Simulation summary

crystal; space group; system; measured; method; remark; result
β-mercurous molybdate; P21/c; ε_[001] = +1.6%, uniaxial; Hg2MoO4 (P21/c): a = 5.113, b = 9.018, c = 10.86 Å (diffraction, on the paper's own axes); r²SCAN+D3(BJ); -; "lattice constant a 5.125 Å; lattice constant b 8.935 Å; lattice constant c 11.01 Å; density 7.536 g/cm³; mean distance to the nearest neighbour 1.891 Å; shortest distance from Hg to its first shell of neighbours 2.174 Å"
InS (indium monosulfide); Pnnm; +1.2% (100) biaxial strain; "InS (orthorhombic, Pnnm): a = 4.451, b = 10.65, c = 3.946 Å (single crystal, 275 K, single-crystal X-ray diffraction, on the paper's own axes); unstrained InS (Pnnm): density = 5.18 g/cm³"; DFT-PBE; -; "lattice constant a 4.759 Å; lattice constant b 10.81 Å; lattice constant c 4.045 Å; density 4.688 g/cm³; mean distance to the nearest neighbour 2.549 Å; shortest distance from S to its first shell of neighbours 2.549 Å"
HfSn3S3Se5; Pm; -0.75% (001) biaxial strain; -; PBE+D3(BJ); -; "lattice constant a 6.495 Å; lattice constant b 3.710 Å; lattice constant c 12.03 Å; density 5.876 g/cm³; mean distance to the nearest neighbour 2.616 Å; shortest distance from Se to its first shell of neighbours 2.672 Å"
Pb2BiNbO6; Pmm2; external pressure of 6 GPa; -; r²SCAN+rVV10; -; "lattice constant a 3.934 Å; lattice constant b 7.851 Å; lattice constant c 4.922 Å; density 8.873 g/cm³; mean distance to the nearest neighbour 2.065 Å; shortest distance from Pb to its first shell of neighbours 2.312 Å"
Ge7Sn; P3m1; -; -; DFT-PBEsol; -; "lattice constant a 4.088 Å; lattice constant c 13.45 Å; density 5.351 g/cm³; mean distance to the nearest neighbour 2.487 Å; shortest distance from Ge to its first shell of neighbours 2.459 Å; longest distance from Ge to its first shell of neighbours 2.631 Å"
Sr2NiTeO6; I4/m; ε_[001] = -0.5%, uniaxial; unstrained Sr2NiTeO6 (monoclinic distorted perovskite, C2/m): density = 6.15 g/cm³ (X-ray density, X-ray diffraction); DFT-r2SCAN; not the ground state; "lattice constant a 5.558 Å; lattice constant c 7.993 Å; density 6.154 g/cm³; mean distance to the nearest neighbour 2.070 Å; shortest distance from Sr to its first shell of neighbours 2.590 Å; longest distance from Sr to its first shell of neighbours 2.780 Å"
LiNO3 (lithium nitrate); R-3c; ε_[11-20] = +2.25%, uniaxial; "unstrained LiNO3 (R-3c): density = 2.38 g/cm³ (given as specific gravity); unstrained LiNO3 (calcite type (NaNO3 structure), hexagonal cell, R-3c): a = 4.692, c = 15.206 Å (293 K)"; DFT-PBEsol; -; "lattice constant a 4.694 Å; lattice constant c 14.84 Å; density 2.393 g/cm³; mean distance to the nearest neighbour 1.432 Å; shortest distance from O to its first shell of neighbours 1.261 Å; longest distance from O to its first shell of neighbours 1.261 Å"
SrAl2ZrO6; R32; external pressure of 4 GPa; -; DFT-PBEsol; -; "lattice constant a 5.238 Å; lattice constant c 12.66 Å; density 5.446 g/cm³; mean distance to the nearest neighbour 1.947 Å; shortest distance from Al to its first shell of neighbours 1.847 Å; longest distance from Al to its first shell of neighbours 1.945 Å"
TbNi2Al10; Cmcm; -; -; DFT-PBE; -; "lattice constant a 8.895 Å; lattice constant b 10.12 Å; lattice constant c 9.197 Å"
Zr2N2S; P63/mmc; at 3 GPa; Zr2N2S (P63/mmc) at ambient pressure: a = 3.602, c = 12.817 Å (powder, diffraction); DFT-PBEsol; -; "lattice constant a 3.575 Å; lattice constant c 12.62 Å; density 5.763 g/cm³; mean distance to the nearest neighbour 2.243 Å; shortest distance from S to its first shell of neighbours 2.774 Å; longest distance from S to its first shell of neighbours 3.084 Å"
Cs2HfI6 (cesium hafnium iodide); Fm-3m; -; a = 11.609 Å (K2PtCl6 type); DFT-PBEsol; -; "lattice constant a 11.52 Å; density 5.236 g/cm³; mean distance to the nearest neighbour 3.105 Å; shortest distance from Hf to its first shell of neighbours 2.828 Å; longest distance from Hf to its first shell of neighbours 2.828 Å"
Ge2Si4C; Cm; -2% (010) biaxial strain; -; DFT (LDA); -; "lattice constant a 11.89 Å; lattice constant b 3.674 Å; lattice constant c 10.69 Å; density 3.851 g/cm³; mean distance to the nearest neighbour 2.091 Å; shortest distance from Ge to its first shell of neighbours 1.959 Å"
ZnS (zinc sulfide); P63mc; +3% (0001) biaxial strain; unstrained ZnS (wurtzite, P63mc): density = 4 g/cm³ (293 to 298 K); DFT-PBEsol; -; "lattice constant a 3.902 Å; lattice constant c 60.80 Å; density 4.037 g/cm³; mean distance to the nearest neighbour 2.329 Å; shortest distance from S to its first shell of neighbours 2.328 Å; longest distance from S to its first shell of neighbours 2.364 Å"
MnFeCoNi; P2/m; -1.5% (001) biaxial strain; -; DFT-PBE; -; "lattice constant a 4.295 Å; lattice constant b 2.436 Å; lattice constant c 4.371 Å; density 8.813 g/cm³; mean distance to the nearest neighbour 2.436 Å; shortest distance from Mn to its first shell of neighbours 2.436 Å"
LiCr3O2F6; P21/c; -; -; PBE+U; -; "lattice constant a 5.553 Å; lattice constant b 4.644 Å; lattice constant c 10.29 Å; β of the conventional cell 96.40 °"
Ca2H3PO6; P-62m; ε_[0001] = +3.6%, uniaxial; -; DFT-r2SCAN; -; "lattice constant a 6.457 Å; lattice constant c 3.539 Å; density 2.731 g/cm³; mean distance to the nearest neighbour 1.398 Å; shortest distance from P to its first shell of neighbours 1.475 Å; longest distance from P to its first shell of neighbours 1.475 Å"
WMoSi4; Cmme; -2% biaxial strain in the (010) plane; -; DFT-PBEsol; -; "lattice constant a 4.436 Å; lattice constant b 7.893 Å; lattice constant c 8.871 Å; density 8.385 g/cm³; mean distance to the nearest neighbour 2.570 Å; shortest distance from W to its first shell of neighbours 2.576 Å"
BaSrHf2O6; P4/mmm; -0.75% (001) biaxial strain; -; DFT-PBEsol; -; "lattice constant a 4.090 Å; lattice constant c 8.269 Å; density 8.139 g/cm³; mean distance to the nearest neighbour 2.217 Å; shortest distance from Ba to its first shell of neighbours 2.892 Å; longest distance from Ba to its first shell of neighbours 2.943 Å"
CaV2As2; P-3m1; +1.5% biaxial strain in the (0001) plane; -; DFT-PBE; -; "lattice constant a 4.003 Å; lattice constant c 7.240 Å; density 4.822 g/cm³; mean distance to the nearest neighbour 2.585 Å; shortest distance from Ca to its first shell of neighbours 2.983 Å; longest distance from Ca to its first shell of neighbours 2.983 Å"
NiAgCu2; P4mm; -; -; DFT-PBE; -; "lattice constant a 2.734 Å; lattice constant c 7.030 Å; density 9.279 g/cm³; mean distance to the nearest neighbour 2.545 Å"
WSSe; P-6m2; at 1 GPa; -; PBE+D3(BJ); -; "lattice constant a 3.203 Å; lattice constant c 12.30 Å; density 8.959 g/cm³; mean distance to the nearest neighbour 2.468 Å; mean distance from the W site to its 6 nearest neighbours 2.468 Å"
PdNiGe2; Pmn21; +1% uniaxial strain along [001]; -; DFT-PBEsol; -; "lattice constant a 3.500 Å; lattice constant b 5.527 Å; lattice constant c 6.039 Å; density 8.824 g/cm³; mean distance to the nearest neighbour 2.409 Å; shortest distance from Pd to its first shell of neighbours 2.399 Å"
Ge2SbAlTe5; P3m1; -; -; rVV10; -; "lattice constant a 4.254 Å; lattice constant c 17.09 Å; density 5.776 g/cm³; mean distance to the nearest neighbour 2.946 Å"
BaSrZr2O6; Pmm2; ε_[001] = -1.5%, uniaxial; -; DFT-PBEsol; -; "lattice constant a 4.165 Å; lattice constant b 8.325 Å; lattice constant c 4.110 Å; density 5.865 g/cm³; mean distance to the nearest neighbour 2.213 Å; shortest distance from O to its first shell of neighbours 2.033 Å"
ZrTiO4 (zirconium titanate); P21/m; -; ZrTiO4 (orthorhombic, Pbcn): density = 5.15 g/cm³ (theoretical density from unit cell); DFT-PBE; -; "lattice constant a 5.369 Å; lattice constant b 3.460 Å; lattice constant c 7.414 Å; density 5.027 g/cm³; mean distance to the nearest neighbour 1.977 Å; β of the conventional cell 103.0 °"
HfSn2SSe5; -; two-dimensional crystal, +1% uniaxial strain along the shortest lattice vector; -; DFT-PBE; -; "lattice constant a 3.845 Å; lattice constant b 19.87 Å; mean distance to the nearest neighbour 2.682 Å; height between the outermost atoms 3.213 Å; shortest distance from Sn to its first shell of neighbours 2.625 Å; longest distance from Sn to its first shell of neighbours 2.777 Å"
Pd3Ir; Pm-3m; -; -; DFT-PBE; -; "lattice constant a 3.915 Å; density 14.16 g/cm³; mean distance to the nearest neighbour 2.768 Å"
Sr2MnSi3; Pnnm; -; -; DFT-PBE; -; "lattice constant a 11.11 Å; lattice constant b 11.23 Å; lattice constant c 4.408 Å"
MoSeTe; P-6m2; -; -; rev-vdW-DF2; -; "lattice constant a 3.416 Å; lattice constant c 13.54 Å; density 7.345 g/cm³; mean distance to the nearest neighbour 2.638 Å; shortest distance from Se to its first shell of neighbours 2.565 Å; longest distance from Se to its first shell of neighbours 2.565 Å"
AlTaO4 (aluminum tantalate); P-4m2; external pressure of 8 GPa; AlTaO4 (alumotantite, Pbcn) at ambient pressure: density = 7.47 g/cm³; DFT-PBE; -; "lattice constant a 3.383 Å; lattice constant c 5.085 Å; density 7.757 g/cm³; mean distance to the nearest neighbour 1.911 Å; shortest distance from O to its first shell of neighbours 1.910 Å; longest distance from O to its first shell of neighbours 1.913 Å"
Pt2NiAg2Cu7; Pmmm; at 4 GPa; -; DFT-PBEsol; -; "lattice constant a 3.586 Å; lattice constant b 3.769 Å; lattice constant c 11.13 Å; density 12.25 g/cm³; mean distance to the nearest neighbour 2.542 Å; shortest distance from Ag to its first shell of neighbours 2.557 Å"
Co3NiCu4; C2; -0.5% biaxial strain in the (100) plane; -; DFT-PBEsol; -; "lattice constant a 4.985 Å; lattice constant b 9.846 Å; lattice constant c 4.287 Å; density 9.437 g/cm³; mean distance to the nearest neighbour 2.443 Å; shortest distance from Ni to its first shell of neighbours 2.427 Å"